{"formula": "Ti₆IrBi", "sg": "No. 200", "case": "at 6 GPa", "xc": "DFT (r2SCAN)", "cell parameter a [Å]": 5.069, "volumetric mass density [g/cm3]": 8.779, "mean distance to the closest neighbouring atom [Å]": 2.490, "minimum distance from Ir to its nearest neighbors [Å]": 2.799, "longest center-to-vertex distance in the Ir coordination polyhedron [Å]": 2.799, "change in cell volume [%]": -3.802}
{"formula": "Ru₅NiSi₆", "sg": "No. 12", "case": "-1% uniaxial strain along [010]", "xc": "DFT (r2SCAN)", "cell parameter a [Å]": 12.28, "lattice constant b [Å]": 4.074, "cell parameter along the c axis [Å]": 7.108, "volumetric mass density [g/cm3]": 8.302, "mean distance to the closest neighbouring atom [Å]": 2.482, "minimum distance from Ni to its nearest neighbors [Å]": 2.461}
{"formula": "FrAgSnCl2F4", "sg": "C2", "xc": "hybrid DFT (HSE06)", "cell parameter a [Å]": 6.698, "lattice constant b [Å]": 10.70, "cell parameter along the c axis [Å]": 6.800, "volumetric mass density [g/cm3]": 4.124, "mean distance to the closest neighbouring atom [Å]": 2.272, "conventional-cell β [deg]": 99.56}
{"formula": "NbCo₃", "sg": "No. 139", "case": "at 3 GPa", "xc": "DFT-PBEsol", "cell parameter a [Å]": 3.581, "cell parameter along the c axis [Å]": 7.208, "volumetric mass density [g/cm3]": 9.690, "mean distance to the closest neighbouring atom [Å]": 2.532, "minimum distance from Nb to its nearest neighbors [Å]": 2.532, "longest center-to-vertex distance in the Nb coordination polyhedron [Å]": 2.540}
{"formula": "Y5CoHg4", "sg": "P4/mmm", "case": "at 1 GPa", "xc": "DFT (r2SCAN)", "cell parameter a [Å]": 3.605, "cell parameter along the c axis [Å]": 18.46, "volumetric mass density [g/cm3]": 9.039, "mean distance to the closest neighbouring atom [Å]": 3.129, "minimum distance from Hg to its nearest neighbors [Å]": 3.167, "longest center-to-vertex distance in the Hg coordination polyhedron [Å]": 3.822}
{"formula": "C₈H₁₀", "sg": "No. 61", "case": "-3% biaxial strain in the (100) plane", "measured": "C8H10 (Pbca): a = 5.953, b = 16.743, c = 7.059 Å (150 K, diffraction, on the paper's own axes)", "xc": "HSE06+D3", "remark": "doubtful: two programs disagree under rVV10", "cell parameter a [Å]": 6.093, "cell parameter along the c axis [Å]": 6.757}
{"formula": "Ti₂NbCo₃", "sg": "No. 38", "xc": "DFT-PBEsol", "cell parameter a [Å]": 4.244, "lattice constant b [Å]": 2.693, "cell parameter along the c axis [Å]": 13.91, "volumetric mass density [g/cm3]": 7.636, "mean distance to the closest neighbouring atom [Å]": 2.481}
{"formula": "Cs₃MnCl₅", "sg": "No. 140", "measured": "a = 9.21, c = 14.97 Å (Cs3CoCl5 type, X-ray diffraction), density = 3.3 g/cm³ (Cs3CoCl5 type, X-ray density)", "xc": "DFT (r2SCAN)", "cell parameter a [Å]": 9.242, "cell parameter along the c axis [Å]": 14.87, "volumetric mass density [g/cm3]": 3.299, "mean distance to the closest neighbouring atom [Å]": 2.863}